Computed values

crystal; space group; method; remark; result; experiment
K2MoO2(P2O7); C2/c, #15; HSE06; -; "calculated least direct gap 4.53 eV; calculated band gap with spin-orbit coupling 4.52 eV"; -
C2H3N3O4SZn; P-1, #2; HSE06; -; "calculated least direct gap 6.48 eV; calculated band gap with spin-orbit coupling 6.48 eV"; -
Y4MgRh3O12; P-1, #2; HSE06; -; calculated least direct gap 0.27 eV; -
AuC3NH5Cl; P2_1/m, #11; HSE06; -; "calculated least direct gap 4.57 eV; calculated band gap with spin-orbit coupling 4.20 eV; calculated least direct gap with spin-orbit coupling 4.38 eV"; -
ErWO4Cl; C2/m, #12; HSE06; 4f levels left out; "calculated least direct gap 4.84 eV; calculated band gap with spin-orbit coupling 4.41 eV; calculated least direct gap with spin-orbit coupling 4.78 eV"; -
BaCeBr6; Cc; HSE06; -; "calculated least direct gap 2.44 eV; calculated band gap with spin-orbit coupling 2.35 eV"; -
RbK2Tl3Br6; C2/m; HSE06; -; "calculated least direct gap 4.11 eV; calculated band gap with spin-orbit coupling 3.89 eV; calculated least direct gap with spin-orbit coupling 3.89 eV"; -
Na3HO; P2_1/m, #11; HSE06; -; "calculated least direct gap 3.54 eV; calculated band gap with spin-orbit coupling 3.52 eV"; -
Rb3Br2Cl; P-3m1; HSE06; -; "calculated least direct gap 5.63 eV; calculated band gap with spin-orbit coupling 5.47 eV; calculated least direct gap with spin-orbit coupling 5.47 eV"; -
Te (tellurium); R-3, #148; GW (G0W0@r2SCAN); -; "calculated least direct gap 0.94 eV; quasiparticle weight at valence top 0.75; quasiparticle weight at conduction bottom 0.75; calculated band gap with spin-orbit coupling 0.76 eV; calculated least direct gap with spin-orbit coupling 0.86 eV"; Te (P3121): band gap = 0.33 eV, band gap = 0.33 eV (0 K, direct)
CSO3ClF3; P2_1/c, #14; r2SCAN+rVV10; -; calculated least direct gap 5.38 eV; -
alpha-lanthanum disulfide; -; HSE06; -; "calculated least direct gap 1.84 eV; calculated band gap with spin-orbit coupling 1.33 eV"; -
Na3Sr2UTe6; C2/m; HSE06; -; calculated least direct gap 1.44 eV; -
IrSbTe; P2_13, #198; HSE06; -; "calculated least direct gap 1.61 eV; calculated band gap with spin-orbit coupling 1.22 eV; calculated least direct gap with spin-orbit coupling 1.55 eV"; -
NaSrTlSn; F-43m, #216; HSE06; -; "calculated least direct gap 0.55 eV; calculated band gap with spin-orbit coupling 0.00 eV"; -
C38H38O2; P-1, #2; HSE06; -; "calculated least direct gap 1.98 eV; calculated band gap with spin-orbit coupling 1.94 eV"; -
Ca4SbAsO; I4mm; GW (G0W0@r2SCAN); -; "calculated least direct gap 2.68 eV; quasiparticle weight at valence top 0.77; quasiparticle weight at conduction bottom 0.78; calculated band gap with spin-orbit coupling 2.31 eV; calculated least direct gap with spin-orbit coupling 2.55 eV"; -
K2Na2HgSb2; R-3m; HSE06; -; "calculated least direct gap 1.40 eV; calculated band gap with spin-orbit coupling 1.22 eV; calculated least direct gap with spin-orbit coupling 1.22 eV"; -
C14H14N8S4; P2_1/c, #14; HSE06; -; "calculated least direct gap 2.95 eV; calculated band gap with spin-orbit coupling 2.95 eV"; -
PbCdS2; R-3m, #166; HSE06; -; "calculated least direct gap 1.76 eV; calculated band gap with spin-orbit coupling 1.38 eV; calculated least direct gap with spin-orbit coupling 1.52 eV"; -
Ba5P4; Cmce, #64; GW (G0W0@r2SCAN); -; "calculated least direct gap 1.89 eV; quasiparticle weight at valence top 0.74; quasiparticle weight at conduction bottom 0.77; calculated band gap with spin-orbit coupling 1.66 eV; calculated least direct gap with spin-orbit coupling 1.88 eV"; -
Ba2BiSbO6; Fm-3m; HSE06; -; "calculated least direct gap 4.02 eV; calculated band gap with spin-orbit coupling 2.44 eV; calculated least direct gap with spin-orbit coupling 3.74 eV"; -
RbNaTa2O6; P4/mmm; r2SCAN; -; "calculated least direct gap 2.81 eV; calculated band gap with spin-orbit coupling 2.50 eV"; -
K3Y2BiO6; C2/m, #12; HSE06; -; "calculated least direct gap 4.30 eV; calculated band gap with spin-orbit coupling 3.86 eV; calculated least direct gap with spin-orbit coupling 3.86 eV"; -